We ran r2SCAN on AgHg2GaS4 (silver mercury gallium sulfide) (space group I-4) and found that its net magnetic moment μ is 0.0 μB/atom. When Lu8FeGe3O20 (space group P1) is calculated with HSEsol, the calculated band gap Eg is 2.5 eV. When the (105) face of SrNi2As2 (strontium nickel arsenide) (space group I4/mmm) (spin-unpolarized) is calculated with r2SCAN+rVV10, the electron work function is 3.2 eV. When Sc2CoSi2 (scandium cobalt silicide) (space group C2/m) is calculated with r2SCAN (remark: the magnetic order is undecided), the net magnetic moment μ is 0.1 μB/atom. In experiments on RuSi (P213), the band gap is 0.31 eV (activated resistivity). When FeSi-type ruthenium monosilicide (space group P2_13) is calculated with HSE06, the calculated minimum direct band gap is 0.83 eV and the calculated fundamental gap including spin–orbit effects is 0.65 eV. We ran r2SCAN+rVV10 on TlSc4Se3 (thallium scandium selenide) (space group P6_3/mmc) and found that its average volume per atom is 21 Å³/atom. When the (001) face of MgZr4N5 (magnesium zirconium nitride) (space group I4/m) is calculated with r2SCAN (remark: on (001), O next to Zr, H to N and Zr), the r2SCAN activation energy for dissociation of adsorbed H2O is 0.11 eV and the transition-state (TS) energy for H2O splitting at the r2SCAN level is -0.53 eV. When Pb2PtO4 (space group Pbam) is calculated with r2SCAN+rVV10, the net magnetic moment μ is 0.0 μB/atom. When Sc2RuSi2 (scandium ruthenium silicide) (space group C2/m) is calculated with r2SCAN, the electrical resistivity of a square nanowire 8 nm wide at 300 K (r2SCAN) is 105.7 uOhm cm. Experimentally, TiS2 (P-3m1) has a volume of 19.14 Å³/atom (diffraction). We ran rev-vdW-DF2 on 1T-titanium(IV) sulfide and found that its average volume per atom is 19 Å³/atom. We ran r2SCAN on Bi2RuO6 (space group P42/mnm) and found that its ΔEf is -1.1 eV per atom. We ran G₀W₀@r2SCAN on SmSnF7 (samarium tin fluoride) (space group P2_1/c) (remark: 4f levels left out) and found that its lowest direct Eg^QP (G0W0 from r2SCAN) is 9.98 eV and its energy difference between the lowest direct and fundamental quasiparticle gaps (G₀W₀, r²SCAN starting point) is 0.00 eV. We ran r2SCAN on the (001) face of tantalum monophosphide (space group I4_1md) and found that its surface energy σ is 2.6 J/m². We ran r2SCAN, from the Fermi surface on L21 Rh2MnSn and found that its direction-averaged plasma frequency is 4.84 eV. We ran r2SCAN on Pd3Te4 (palladium telluride) (space group C2/m) and found that its Wulff shape elongation is 1.1, its particle flatness (Wulff model) is 1.513, its relative area of the most exposed facet family in the Wulff construction is 32 %, its average surface energy γ_avg of the Wulff particle is 0.33 J/m², its nanoparticle formation energy (size 5 nm) is -0.277 eV per atom and its equilibrium morphology sphericity is 0.87. We ran r2SCAN+rVV10 on Sr2NbO4 (strontium niobium oxide) (space group I4/mmm) and found that its Wulff shape elongation is 1.01, its particle flatness (Wulff model) is 1, its average surface energy γ_avg of the Wulff particle is 1.068 J/m² and its nanoparticle formation energy (size 5 nm) is -2.978 eV per atom. We ran r2SCAN+U on KNa2FeO3 (space group Pnma) and found that its shear modulus μ is 32 GPa and its E-modulus is 81 GPa. When Ho3GaO6 (space group Cmc21) is calculated with HSE06 (remark: 4f levels left out), the calculated minimum direct band gap is 5.49 eV and the calculated fundamental gap including spin–orbit effects is 5.35 eV. We ran RPBE on the (110) face of Zr3Ge (zirconium germanide) (space group P4_2/n) and found that its ΔE_H (RPBE) is -0.76 eV. We ran r2SCAN on the (111) face of Hf4RuCu intermetallic (space group F-43m) and found that its surface energy σ is 2.1 J/m². We ran r2SCAN+rVV10 on the (11-1) face of FeIn3Al8Sb12 (iron indium aluminum antimonide) (space group P1) and found that its surface energy σ is 0.8 J/m². We ran r2SCAN+rVV10 on GdBiTe3 (gadolinium bismuth telluride) (space group R3m) and found that its volumetric mass density is 7.13 g/cc, its energy above the convex hull of competing phases is 30 meV atom⁻¹ and its atomization energy per atom is 3.80 eV per atom. When Cd3ZnSe4 (space group P-43m) is calculated with HSE06, the calculated minimum direct band gap is 1.70 eV and the calculated fundamental gap including spin–orbit effects is 1.56 eV. When MgHgO2 (magnesium mercury oxide) (space group R-3m) is calculated with DD-RSH-CAM with spin-orbit coupling, the calculated difference between the lowest direct and fundamental band gaps (E_dir − Eg) in DD-RSH-CAM is 0.51 eV.